ordered Hf0.5Ti0.5N [P4/mmm]
functional: PET-OMat-S (machine-learned potential)
volume: 10.8 Å3/atom

Ag5SbS4 [Cmc21]
functional: GGA-PBEsol
volume: 20.0 Å3/atom
experimental value: volume 20.87 Å³/atom (diffraction)

RuSe2 [Pa-3]
functional: GGA-PBEsol
unit-cell parameter a: 5.924 Å
D_calc: 8.277 g/cc
average nearest-neighbor distance: 2.463 Å
experimental value: a = 5.92 Å (C2 (pyrite type)), density 8.25 g/cm³ (pyrite)

LiTaO3 [R-3c]
functional: HSE06@PBE
calculated minimum direct band gap: 5.133 eV
experimental value: LiTaO3 (R3c): smallest direct gap 4.9 eV (298 K)